Computed values

compound  symmetry  case  theory  remark  result  experimental value
VZnAgO4(100) surface  I-4  10.1 Å film  HISS  -  calculated min. direct gap 4.785 eV  -
α-NiS  P63/mmc  (10-10) surface, 8.8 Å film  r²SCAN  -  ⟨d_NN⟩ 2.325 Å; slab thickness between the outermost nuclei 7.802 Å; min. internuclear distance 2.312 Å  -
Rh2AsSb(001) surface  P21/c  5.8 Å film  HSE06  doubtful: it includes the strain energy of another functional's geometry  E_surf 1.6 J m⁻²  -
Ag4Ta  I4/m  -  optB86b-vdW  -  volume per atom 17 Å³/atom  -
Tl3Yb(111) surface  Pm-3m  10.9 Å film  SevenNet-l3i5 (machine-learned potential)  -  E_surf 0.3 J m⁻²  -
ZrHf5N4O6  Cm  neutral N-site vacancy (VN) (site 1 of 4), 32-atom cell, from the pure elements  vdW-DF3-opt2  doubtful: it includes the strain energy of another functional's geometry  E_f 4.8 eV  -
Al16Co7Ti6  Fm-3m  Ir incorporated on the Co sublattice (IrCo) (site 1 of 2), 1 in 7  r²SCAN  -  D(E) averaged from about 0.4 eV below to about 0.4 eV above E_F 0.707 states/eV per atom  -
InZnIrBa  R3m  Cd incorporated on the Zn sublattice (CdZn), 1 in 8  optB88-vdW  -  D(E) averaged from about 0.4 eV below to about 0.4 eV above E_F 0.587 states/eV per atom  -
NiIr3  P4/mmm  -  HSE06  -  D(E) averaged from about 0.4 eV below to about 0.4 eV above E_F 0.658 states/eV per atom  -
Ni4W  C2/m  -  PET-OMat-S (machine-learned potential)  doubtful  shear modulus (VRH average) 57.35 GPa; VRH Young's modulus 157.4 GPa; Hill-averaged Poisson ratio 0.373; v_L (polycrystal) 4.969 km/s; transverse sound velocity v_t of the polycrystalline aggregate 2.239 km/s; elastic Debye temperature θ_D 327.0 K  Ni4W (alloy, Fm-3m): Young's modulus 253 GPa (film, nanoindentation)
ZnPtSc  P31m  neutral C interstitial (C_i), 27-atom cell, from the pure elements  MACE-MPA-0 (machine-learned potential)  -  E_f 1.4 eV  -
SnGe3C6  R3m  -  SG4  -  D(E) averaged from about 0.4 eV below to about 0.4 eV above E_F 0.166 states/eV per atom  -